Simulation summary

At the DFT (LDA) level, cubic PbHfO3 (Pm-3m) (started as Pmmm) shows a V/N of 13.6 Å^3/atom. Experimentally, PbHfO3 (Pbam) has a volume of 14.10 Å³/atom (100 K, diffraction).